Calculated properties

r2SCAN meta-GGA run on RbCoCrF6 (space group P312, trigonal) finished: E_f = -2.8 eV/atom
DFT (PBEsol) run on Ag2MnF6 (space group C2/m, monoclinic) finished: E_f = -1.7 eV/atom
r2SCAN meta-GGA run on β-dimolybdenum nitride finished: electronic DOS in a window of about ±0.2 eV centered on the Fermi energy = 0.667 states/eV per atom
GFN1-xTB (tight binding) run on rock-salt titanium monocarbide, -1% strain applied along the [110] axis finished: strain energy = 1.079 meV per atom, σ_uniaxial (tensile > 0) = -3.636 GPa
SCAN run on wolframite-type nickel(II) tungstate, +4.5% strain applied along the [010] axis finished: maximum site-projected spin moment = 1.713 Bohr magnetons [lab value: NiWO4 (P2/c): ordered moment = 2.25 μB (for Ni, by neutron diffraction, on a single crystal)]
HSE12s run on NiCuSn2 (space group P21/m) finished: electronic DOS in a window of about ±0.2 eV centered on the Fermi energy = 0.263 states/eV per atom
optB88-vdW run on Nb2V2Si3 (space group C2/m, monoclinic) (remark: doubtful: it includes the strain energy of another functional's geometry) finished: E_f = -0.3 eV/atom
mBJ run on ordered W0.5Mo0.5S0.5Se1.5 (space group Pm, monoclinic), -0.8% strain applied along the [010] axis finished: calculated direct band gap = 1.360 eV
r2SCAN meta-GGA run on TiMoWO9 (space group P4mm, tetragonal) (remark: doubtful) finished: electronic DOS in a window of about ±0.4 eV centered on the Fermi energy = 0.305 states/eV per atom, maximum site-projected spin moment = 0.644 Bohr magnetons
r²SCAN+D3(BJ) run on Al3B3N5Sb (space group Cm, monoclinic) finished: electronic DOS in a window of about ±0.4 eV centered on the Fermi energy = 0.138 states/eV per atom
PET-MAD-S 1.6 (machine-learned potential) run on Cu3AsS4 (space group I-42m, tetragonal), at 1.5 GPa finished: atomic volume = 18 Å^3/atom [lab value: Cu3AsS4 (Pmn21) at ambient pressure: volume = 18.37 Å³/atom (diffraction)]
r2SCAN meta-GGA run on Sc2OsCu (space group P4/mmm, tetragonal) finished: Debye temperature ΘD from the average sound velocity = 337.5 K
MACE-MPA-0 (machine-learned potential) run on Mn8Ga (space group I4/mmm) finished: E_f = 0.0 eV/atom
BEEF-vdW run on RhSbS (space group Pmn21, orthorhombic) finished: atomic volume = 20 Å^3/atom
HSE06 hybrid DFT run on Ca3SnF2 (space group Cmcm), at 0.5 GPa finished: calculated band gap = 1.5 eV
PET-OMat-S (machine-learned potential) run on Sr3As2 (space group Immm) finished: Hill shear modulus = 9.99 GPa, E_VRH = 26.34 GPa, relative energy vs. the P-3m1 polymorph = 72.13 meV per atom, Poisson's ratio (Hill) = 0.318, polycrystalline longitudinal sound velocity = 3.341 km s⁻¹, polycrystalline transverse sound velocity = 1.725 km s⁻¹
SevenNet-l3i5 (machine-learned potential) run on Sr3PbH2 (space group Cmcm, orthorhombic) (remark: doubtful: it relaxed to a cell whose proportions differ from the given one's by over 8%; without LO-TO splitting) finished: highest phonon wavenumber at q = 0 (without LO–TO splitting) = 1039 cm⁻¹
r2SCAN meta-GGA run on ordered In0.625Al0.125Ga0.25P0.125As0.875 (space group Pm, monoclinic), -3% (100) biaxial strain finished: atomic volume = 25 Å^3/atom
r²SCAN+D3(BJ) run on SrPtCl6 (space group R-3m, rhombohedral), constrained to the SrPtBr6 lattice (remark: doubtful) finished: conduction-band effective mass = 0.65 mₑ
r2SCAN meta-GGA run on Rb2LiAuH6 (space group I4/mmm, tetragonal), +1% strain applied along the [100] axis finished: strain energy = 0.072 meV per atom, σ_uniaxial (tensile > 0) = 0.261 GPa
DFT-LDA run on Sn2As2Te5 (space group P3m1, trigonal), ordering with P3m1 symmetry, 36% of pairs unlike (remark: doubtful: it includes the strain energy of another functional's geometry) finished: relative energy taking the P-3m1 atomic ordering with 29% unlike-species pairs as zero = 1.389 meV per atom
r²SCAN+D3(BJ) run on C6H12N2S4 (space group P-1, triclinic) finished: median photon energy hν for optical transitions = 3.435 eV
r2SCAN meta-GGA run on LaIr2Ga2 (space group P4/nmm, tetragonal) finished: bulk modulus B = 145 GPa
r²SCAN+rVV10 run on Ru2SiGe (space group P3m1) (remark: doubtful) finished: electronic DOS in a window of about ±0.4 eV centered on the Fermi energy = 0.194 states/eV per atom
rVV10 run on C14H24Sn2 (space group C2/m, monoclinic) (remark: doubtful) finished: reciprocal of the direction-averaged inverse hole effective mass = 2.542 mₑ
LAK run on ordered SrCd0.5Zn0.5OTe (space group P3m1, trigonal) finished: reciprocal of the direction-averaged inverse hole effective mass = 0.399 mₑ
HSE06 hybrid DFT run on Y4BiSb3 (space group Cmmm, orthorhombic) finished: electronic DOS in a window of about ±0.2 eV centered on the Fermi energy = 0.090 states/eV per atom
rVV10 run on ordered Hf0.5Zr0.5Se1.75Te0.25 (space group Cm, monoclinic), at 3 GPa finished: electronic DOS in a window of about ±0.4 eV centered on the Fermi energy = 0.189 states/eV per atom
SevenNet-l3i5 (machine-learned potential) run on RbKNaAs (space group P63mc, hexagonal), constrained to the RbKNaSb lattice finished: Hill shear modulus = 5.21 GPa, E_VRH = 13.26 GPa, elastic stiffness c11 = 16.66 GPa, elastic stiffness c12 = 8.92 GPa, elastic stiffness c13 = 5.95 GPa, elastic stiffness c33 = 13.74 GPa
PBE0 run on Sn2TiO4 (space group P42/mbc, tetragonal), +4.5% biaxial strain in (001), no Poisson relaxation finished: calculated band gap = 3.0 eV [lab value: unstrained Sn2TiO4 (P42/mbc): band gap = 1.5 eV (powder, surface photovoltage spectroscopy)]
rev-vdW-DF2 run on BiFeO3 (BFO) (space group P4mm, tetragonal), -1.2% strain applied along the [110] axis finished: atomic volume = 13 Å^3/atom [lab value: unstrained BiFeO3 (R3c): volume = 12.36 Å³/atom (296 K, diffraction)]
vdW-DF-cx run on ordered RbMg0.5Hg0.5F3 (space group Fm-3m, cubic) finished: atomic volume = 16 Å^3/atom